First-principles data

Task: estimate the DFT (r2SCAN) result for the point defect S_Sb (site 2 of 2) in La4PAsSb2 (space group P2/m, no. 10) (1 out of 8).
Answer: cell parameter a 7.708 Å, unit-cell edge length b 4.448 Å, c 7.757 Å, average of the 6 shortest interatomic distances from the doping site 3.147 Å and ΔV_atom/V_atom -1.853 %

Task: estimate the DFT (r2SCAN) result for the point defect Al_Mn in MnCo2Ge (space group Fm-3m, no. 225) (12.5% Al doping).
Answer: cell parameter a 5.686 Å, average of the 8 shortest interatomic distances from the doping site 2.450 Å and ΔV_atom/V_atom 0.034 %

Task: estimate the hybrid DFT (HSE06) result for HgZnS2 (space group Cm).
Answer: cell parameter a 13.26 Å, unit-cell edge length b 3.987 Å, c 6.976 Å, density ρ 6.028 g cm⁻³, average nearest-neighbour interatomic distance 2.403 Å and β (conventional cell) 99.62 degrees

Task: estimate the DFT (r2SCAN) result for alpha-AgGaO2.
Answer: cell parameter a 2.991 Å and c 18.63 Å
In the lab, it shows a = 2.989, c = 18.534 Å (3-layer polytype, powder).

Task: estimate the DFT (r2SCAN) result for WMo2Ru5 (space group Fmm2, no. 42).
Answer: cell parameter a 5.521 Å, unit-cell edge length b 8.812 Å and c 9.420 Å

Task: estimate the DFT-PBEsol result for the point defect Si_Sb in Al3PAsSb (space group P3m1, no. 156) ((0001) biaxial strain ε_∥ = +2.4% (ordered-cell indexing), 1 of 4 sublattice sites).
Answer: cell parameter a 4.175 Å, c 9.852 Å, average of the 4 shortest interatomic distances from the doping site 2.454 Å and ΔV_atom/V_atom -0.462 %

Task: estimate the DFT (r2SCAN) result for MgZrAl (space group P-62m, no. 189).
Answer: cell parameter a 7.887 Å, c 3.321 Å, density ρ 3.968 g cm⁻³, average nearest-neighbour interatomic distance 2.864 Å and separation of the closest pair of atoms 2.798 Å

Q: What does DFT (r2SCAN) give for Au substituting for Zn (9-fold site) in Y2PtZn5 (space group P21/m) (1 in 20)?
A: The cell parameter a is 4.119 Å, the unit-cell edge length b is 8.981 Å, the c is 8.284 Å, the average of the 9 shortest interatomic distances from the doping site is 2.827 Å and the ΔV_atom/V_atom is 0.832 %.